At the r2SCAN meta-GGA level, an Al atom occupying a Si lattice site (next to 3 Mo, 5 Si and 2 W) in W3MoGe2Si6 [#12] (1 in 18) shows a lattice constant a of 8.565 Å, a lattice constant b of 3.235 Å, a length of lattice vector c of 12.56 Å, an average of the 10 shortest interatomic distances from the doping site of 2.648 Å and a relative change in mean atomic volume of 0.410 %.

According to HSE06 hybrid DFT, aluminum sulfide [#12] has a lattice constant a of 15.33 Å, a lattice constant b of 3.603 Å, a length of lattice vector c of 6.970 Å, a density of 2.658 g/cm^3, an avg. NN distance rNN of 2.275 Å and a lattice parameter β (conventional cell) of 103.0 degrees. In the lab, Al2S3 (β, disordered-vacancy wurtzite type, P63mc) shows a density of 2.495 g/cm³.

At the r2SCAN meta-GGA level, ordered In0.125Al0.875N [#8] shows a lattice constant a of 10.18 Å, a lattice constant b of 6.314 Å and a length of lattice vector c of 7.466 Å.

According to r2SCAN meta-GGA, Hf5CN4 [#139] has a lattice constant a of 3.214 Å, a length of lattice vector c of 22.79 Å, a density of 13.55 g/cm^3, an avg. NN distance rNN of 2.266 Å and a smallest interatomic separation of 2.261 Å.

According to r2SCAN meta-GGA, a Ga atom occupying a Ge lattice site (site 1 of 3) in HfCo6Ge4Si2 [#149] (1 in 12) has a lattice constant a of 4.949 Å, a length of lattice vector c of 7.623 Å, an average of the 6 shortest interatomic distances from the doping site of 2.400 Å and a relative change in mean atomic volume of 0.039 %.

At the r2SCAN meta-GGA level, V2Pt3Zn [#123] shows a lattice constant a of 2.730 Å, a length of lattice vector c of 11.36 Å, a density of 14.76 g/cm^3, an avg. NN distance rNN of 2.685 Å and a smallest interatomic separation of 2.666 Å.

At the r2SCAN meta-GGA level, a Pd atom occupying a Cu lattice site (site 1 of 2) in luzonite (Cu3AsS4) (1 in 15) shows a lattice constant a of 5.300 Å, a length of lattice vector c of 10.39 Å, an average of the 4 shortest interatomic distances from the doping site of 2.368 Å and a relative change in mean atomic volume of 0.690 %.

According to r2SCAN meta-GGA, a Bi atom occupying a S lattice site (next to 1 Ge) in melilite-type Sr2ZnGe2OS6 (1 in 12) has a lattice constant a of 9.491 Å, a length of lattice vector c of 6.346 Å, an average distance from the dopant site to its nearest neighbor of 2.583 Å and a relative change in mean atomic volume of 3.162 %.

According to r2SCAN meta-GGA, a Nb atom occupying an Ir lattice site in Sr3CoIrO6 [#167] (1 in 4) has a lattice constant a of 9.661 Å, a length of lattice vector c of 11.11 Å, an average of the 6 shortest interatomic distances from the doping site of 1.994 Å and a relative change in mean atomic volume of 1.772 %.

According to HSE06 hybrid DFT, a Sn atom occupying a Pb lattice site (site 2 of 4) in Mg3Pb4S3Se4 [#160] (8.33% Sn) has a lattice constant a of 4.048 Å, a length of lattice vector c of 71.37 Å, an average of the 6 shortest interatomic distances from the doping site of 2.993 Å and a relative change in mean atomic volume of -0.252 %.

At the DFT (PBEsol) level, BaCdAsF [#129] shows a lattice constant a of 4.380 Å, a length of lattice vector c of 9.462 Å, a density of 6.289 g/cm^3, an avg. NN distance rNN of 2.701 Å and a smallest interatomic separation of 2.640 Å. Measurements on it find a = 4.401 Å (powder).

According to r2SCAN meta-GGA, In5AlAs6 [#146] has a lattice constant a of 7.368 Å and a length of lattice vector c of 21.00 Å.

At the r2SCAN meta-GGA level, a S atom occupying an O lattice site (site 3 of 4) in CuInW2O8 [#3] (1 in 16) shows a lattice constant a of 4.923 Å, a lattice constant b of 5.980 Å, a length of lattice vector c of 5.070 Å, an average distance from the dopant site to its nearest neighbor of 2.192 Å and a relative change in mean atomic volume of 6.971 %.

According to HSE06 hybrid DFT, ordered Ba0.75Ca0.25Se [#65] has a lattice constant a of 9.157 Å, a lattice constant b of 12.94 Å, a length of lattice vector c of 4.578 Å, a density of 4.702 g/cm^3, an avg. NN distance rNN of 3.183 Å and an average bond length from Se to its 6 closest atoms of 3.238 Å.

According to r2SCAN meta-GGA, a Li atom occupying a Na lattice site in sodium carbide [#71] (1 in 16) has a lattice constant a of 4.105 Å, a lattice constant b of 5.358 Å, a length of lattice vector c of 6.277 Å, an average of the 6 shortest interatomic distances from the doping site of 2.553 Å and a relative change in mean atomic volume of -1.886 %.

At the r2SCAN meta-GGA level, GaAl2P3 [#25] shows a lattice constant a of 3.865 Å, a lattice constant b of 11.60 Å and a length of lattice vector c of 5.460 Å.

At the r2SCAN meta-GGA level, a Cu atom occupying a Mg lattice site (next to 12 Co, 3 Mg and 1 Nb) in Mg3NbCo8 [#156] (1 in 9) shows a lattice constant a of 4.788 Å, a length of lattice vector c of 7.801 Å, an average of the 16 shortest interatomic distances from the doping site of 2.805 Å and a relative change in mean atomic volume of -1.084 %.

At the rVV10 level, Ir substituting for Si (site 2 of 2) in SiSe2 [P21/c] (1 in 8) shows a lattice constant a of 6.223 Å, a lattice constant b of 17.29 Å, a length of lattice vector c of 6.234 Å, an average of the 4 shortest interatomic distances from the doping site of 2.405 Å and a relative change in mean atomic volume of -0.567 %.

According to r2SCAN meta-GGA, ScAl2CNO [#166] has a lattice constant a of 3.226 Å and a length of lattice vector c of 44.40 Å.

According to r2SCAN meta-GGA, a Na atom occupying a Ca lattice site in CaYSe2 [#123] (1 in 8) has a lattice constant a of 4.114 Å, a length of lattice vector c of 5.824 Å, an average of the 6 shortest interatomic distances from the doping site of 2.915 Å and a relative change in mean atomic volume of -0.031 %.

According to HSE06 hybrid DFT, Sn2SiSe4 [#8] has a lattice constant a of 10.12 Å, a lattice constant b of 7.795 Å, a length of lattice vector c of 6.441 Å, a density of 4.378 g/cm^3, an avg. NN distance rNN of 2.414 Å and a lattice parameter β (conventional cell) of 119.8 degrees.

According to DFT (PBEsol), a (0001) film of Ti3W4 (about 13 Å thick ({111} on the underlying cubic axes)) has a lattice constant a of 4.473 Å, an avg. NN distance rNN of 2.614 Å and a thickness d from the bottommost to the topmost atom of 11.21 Å.

According to r2SCAN meta-GGA, a Cl atom occupying a S lattice site in lithium ytterbium sulfide [#166] (1 in 14) has a lattice constant a of 3.867 Å, a length of lattice vector c of 18.37 Å, an average of the 6 shortest interatomic distances from the doping site of 2.858 Å and a relative change in mean atomic volume of 0.921 %.

According to DFT (PBEsol), a Sb atom occupying a Se lattice site in SnGeSeTe [#8] (1 in 9) has a lattice constant a of 7.262 Å, a lattice constant b of 4.173 Å, a length of lattice vector c of 7.460 Å, an average of the 6 shortest interatomic distances from the doping site of 2.941 Å and a relative change in mean atomic volume of 0.071 %.